Simulation summary

Compound  Symmetry  Case  Theory  Remark  Calculated band gap [eV]  lab value
Th2S3  Pnma, orthorhombic  -  DFT-HSE06  -  0.00  -
ZrSnS3  Pnma, orthorhombic  -  DFT-HSE06  -  1.72  band gap = 1.16 eV (powder, optical measurement)
CsCl-type CsBr  -  -  MS2  -  5.21  band gap = 7.3 eV (CsCl type, mostly low-temperature values)
Cs3Cu2I5  Pnma, orthorhombic  cell and ions relaxed in r2SCAN+rVV10  DD-r2SCANH with spin-orbit coupling  -  4.94  band gap = 3.8 eV (single crystal)
BaCuSF  P4/nmm  -  r2SCAN0  -  3.74  optical gap = 3.2 eV (at about 300 K)
BaIn2O4  P21/c, monoclinic  single point on the r2SCAN geometry  DD-RSH-CAM with spin-orbit coupling  -  3.75  band gap = 2.8 eV (monoclinic, powder, diffuse reflectance)
BiVO2(SeO3)2  P21/c, monoclinic  single point on the r2SCAN geometry  B3LYP  it relaxed far from the starting structure  3.78  -
AgTaO3  R3c, rhombohedral  single point on the r2SCAN geometry  HSE06 with spin-orbit coupling  -  3.40  -